Simulation summary

Q: What does rev-vdW-DF2 give for beta-germanium(IV) bromide (+4.5% equibiaxial strain in (001))?
A: The strain energy per atom is 4.926 meV/atom and the average in-plane stress (tensile positive) is 0.441 GPa.

Task: estimate the DFT (PBE) result for Pb2HfZrO6 (R3m).
Answer: m$_{h}$* (harmonic average over directions) 0.852 m₀

When LaPdIn (P-62m) is measured, the Debye temperature is 195 K (hexagonal ZrNiAl-type, ceramic, calorimetric, low-temperature specific heat).
Q: What does MACE-MPA-0 (machine-learned potential) give for LaPdIn (P-62m)?
A: The C$_{44}$ is 38.20 GPa, the Poisson's ratio (Voigt–Reuss–Hill average) is 0.314, the v$_{L}$ (polycrystal) is 3.541 km/s, the speed of sound (shear waves, polycrystal) is 1.844 km/s and the Debye temperature derived from elastic moduli is 211.2 K.

Task: estimate the DFT (PBEsol) result for monoclinic FePt$_{3}$B$_{4}$ (Cm, #8).
Answer: magnetic moment per atom 0.03 Bohr magnetons per atom

Task: estimate the DFT (PBE) result for a sheet of Ti$_{2}$SeTe$_{3}$ (same cell size and shape as Mo$_{2}$SeTe$_{3}$).
Answer: D(E) averaged from about 0.2 eV below to about 0.2 eV above E$_{F}$ 0.692 states/eV per atom

Task: estimate the HSE06@PBE result for orthorhombic PbGeS$_{2}$ (Pmc2$_{1}$, #26) (uniaxially strained by -1.5% along [100]).
Answer: calculated band gap E$_{g}$ 1.43 eV

Task: estimate the MACE-MPA-0 (machine-learned potential) result for tetragonal Sr$_{2}$RuTiO$_{6}$ (P4/mmm, #123) (+1.6% equibiaxial strain in (001)).
Answer: V/N 12.7 A^3/atom

Task: estimate the WC result for orthorhombic FeB$_{2}$ (iron diboride) (Pnma, #62) (+2% equibiaxial strain in (010)).
Answer: calculated band gap E$_{g}$ 0.44 eV

Task: estimate the rSCAN result for tetragonal Cs$_{3}$ZnBr$_{5}$ (I4/mcm, #140) (-4.5% biaxial strain in (001), no Poisson relaxation).
Answer: calculated minimum direct energy gap 4.354 eV

Q: What does DFT (LDA) give for trigonal GaAl$_{2}$P$_{3}$ (P3m1, #156)?
A: The static dielectric constant κ is 11.1.

Task: estimate the SevenNet-l3i5+D3(BJ) (machine-learned potential) result for rhombohedral In$_{3}$AlO$_{6}$ (R3, #146).
Answer: C$_{44}$ 70.53 GPa, Poisson's ratio (Voigt–Reuss–Hill average) 0.311, v$_{L}$ (polycrystal) 6.389 km/s, speed of sound (shear waves, polycrystal) 3.349 km/s and Debye temperature derived from elastic moduli 490.7 K

Task: estimate the DFT (PBEsol) result for cubic InBi (indium monobismuthide) (Fm-3m, #225).
Answer: theoretical density 8.995 g/cm3, avg. NN distance r$_{NN}$ 3.103 Å, lattice parameter along the a axis 6.207 Å and average of the 6 shortest interatomic distances from the Bi site 3.103 Å

Task: estimate the DFT (PBE) result for tetragonal MgZn$_{5}$P$_{4}$ (P-42m, #111).
Answer: calculated band gap E$_{g}$ 0.00 eV

Task: estimate the DFT (PBE) result for rhombohedral Sc$_{5}$Al$_{2}$N$_{7}$ (R-3m, #166) (uniaxially strained by -1% along [0001]) (remark: doubtful: the gap is so narrow that the bands may be inverted).
Answer: m$_{h}$* (harmonic average over directions) 0.416 m₀

Q: What does DFT (PBE) give for trigonal MgZn$_{3}$O$_{4}$ (P3m1, #156) (+1% biaxial strain in (0001), no Poisson relaxation) (remark: without LO-TO splitting)?
A: The top zone-centre optical mode is 557 cm⁻¹.

Q: What does GW (G0W0@PBE) give for tetragonal HfZr$_{2}$TiO$_{8}$ (I-42m, #121)?
A: The calculated minimum direct energy gap is 5.447 eV.

In experiments on unstrained In2O3 (Ia-3), the band gap is 2.95 eV (ceramic, diffuse reflectance).
Q: What does PBE0@PBE give for corundum-type indium sesquioxide (R-3c, #167) (+3% biaxial strain in (0001), no Poisson relaxation)?
A: The calculated minimum direct energy gap is 2.964 eV.

Q: What does PBE+D3(BJ) give for monoclinic SnPtS$_{2}$Se$_{2}$ (Pm, #6) (+3% equibiaxial strain in (001))?
A: The lattice parameter along the a axis is 6.607 Å, the unit-cell edge length b is 3.821 Å, the cell parameter along the c axis is 10.22 Å, the theoretical density is 6.901 g/cm3, the avg. NN distance r$_{NN}$ is 2.570 Å and the shortest center-to-vertex distance in the Pt coordination polyhedron is 2.465 Å.

Task: estimate the rev-vdW-DF2 result for tetragonal NiFeSe$_{2}$ (P-4m2, #115) (remark: not the ground state).
Answer: enthalpy of formation -0.26 eV/atom

Task: estimate the rev-vdW-DF2 result for arsenolite (diarsenic trioxide).
Answer: lowest optical phonon frequency at Γ (imaginary shown as negative) 80.83 cm⁻¹

Q: What does DFT (r2SCAN) give for a sheet of Sb2Ge3O9 (+0.5% uniaxial strain in its plane, at right angles to a shortest lattice vector)?
A: The lattice parameter along the a axis is 7.277 Å, the unit-cell edge length b is 7.256 Å, the avg. NN distance r$_{NN}$ is 1.775 Å, the height difference Δz between the highest and lowest atoms is 4.803 Å, the shortest center-to-vertex distance in the O coordination polyhedron is 1.744 Å and the longest O bond length in the first coordination shell is 1.946 Å.

Q: What does SevenNet-l3i5 (machine-learned potential) give for Co3SeSn2S (R3m)?
A: The G$_{VRH}$ is 15.03 GPa, the Hill Young's modulus E$_{H}$ is 42.20 GPa, the C$_{11}$ is 132.4 GPa, the C$_{12}$ is 72.61 GPa, the C$_{13}$ is 54.49 GPa and the C$_{33}$ is 73.87 GPa.

Q: What does DFT (PBEsol) give for orthorhombic MnFe$_{2}$Pd$_{4}$Ni$_{5}$ (Pmmm, #47)?
A: The D(E) averaged from about 0.4 eV below to about 0.4 eV above E$_{F}$ is 0.754 states/eV per atom, the degree of spin polarisation around E$_{F}$ is -44.11 % and the highest spin magnetic moment among all atomic sites is 3.630 μ_B.

Q: What does DFT (PBE) give for rhombohedral CdGeN$_{2}$ (cadmium germanium nitride) (R3m, #160)?
A: The theoretical density is 6.321 g/cm3, the avg. NN distance r$_{NN}$ is 1.944 Å, the lattice parameter along the a axis is 3.338 Å, the cell parameter along the c axis is 17.40 Å and the mean first-shell distance at the Ge site is 1.771 Å.